Calculated properties

MgB4 (No. 62), substitutional zinc on the boron site (5-fold site), sublattice concentration 1/32 by DFT-LDA => theoretical gap between filled and empty levels 0.000 eV
BaLa2O2 (I4/mmm), (101) surface, 8.1 Å film by GGA-PBEsol => density of states within about 0.2 eV of the Fermi level 1.127 states/eV per atom
FrNa2AsS4 (I-42m), (100) surface, 10.8 Å film by PET-MAD-S 1.6 (machine-learned potential) => surface energy 0.26 J/m²
TaSnS3Se (P3m1), N_S defect (site 2 of 3), 1 in 12 by rVV10 (remark: doubtful) => substitution energy 2.28 eV
CsNiI3 (P6_3/mmc) by PET-OMat-S+D3(BJ) (machine-learned potential) (remark: not the ground state) => volume 36.1 Å³ per atom; vs measured: volume 36.41 Å³/atom (100 K, diffraction)
tetragonal perovskite CsSrCl3 by PBEsol+D3(BJ) => elastic constant C44 7.42 GPa, Poisson's ratio (Hill average) 0.338, longitudinal speed of sound in a polycrystal 3.450 km/s, transverse speed of sound in a polycrystal 1.707 km/s, elastic Debye temperature 178.5 K
Ca2SiTeSe3 (Amm2) by GGA-PBEsol => mean distance from Te to its nearest neighbour 2.722 Å
D022 VAl3, Cd_V defect, 1 in 9 by r2SCAN meta-GGA => substitution energy 3.25 eV
RhNi4CuAl6 (Amm2), neutral Cu-on-Ni antisite (site 2 of 4), 24-atom cell, from the pure elements by r2SCAN-L (remark: doubtful: it includes the strain energy of another functional's geometry) => formation energy 0.89 eV
Pd4Au5, (001) surface slab, about 12 Å thick ({100} on the underlying cubic axes), with Cu for the outermost Au by r2SCAN meta-GGA => density of states within about 0.2 eV of the Fermi level 0.581 states/eV per atom
Mn3Pt (Pm-3m), Ru_Mn defect, 16.7% Ru by OFR2 (remark: doubtful: the cells may be in different spin or electronic states, so their differences needn't come from the stated change) => net spin moment of the cell 4.267 μB
Li2BaGeO4 (I-42m), (100) surface, 10.8 Å film by GGA-PBEsol => electron affinity 2.83 eV